| crystal | symmetry | method | remark | mean atomic volume [Å³/atom] | expt. |
|---|---|---|---|---|---|
| hexagonal ruthenium metal (Ru) | P63/mmc | PBEsol | - | 13.3 | - |
| cubic elemental silver (Ag) | Fm-3m | r²SCAN | - | 17.3 | volume 17.05 Å³/atom (293 K, diffraction) |
| tetragonal Zr2Zn | I4/mmm | rev-vdW-DF2 | has imaginary modes | 20.1 | - |
| B1 niobium(IV) carbide | - | rev-vdW-DF2 | - | 11.2 | volume 11.16 Å³/atom (diffraction) |
| MoP2 | Cmc21 | rev-vdW-DF2 | - | 14.8 | - |
| hexagonal cuprous phosphide | - | rev-vdW-DF2 | - | 12.5 | volume 12.48 Å³/atom (diffraction) |
| hexagonal hafnium triiodide (HfI3) | P63/mcm | rev-vdW-DF2 | has imaginary modes | 37.9 | - |
| monoclinic molybdenum(V) oxybromide (MoOBr3) | P21/c | rev-vdW-DF2 | open d shells are described poorly without a U | 25.7 | - |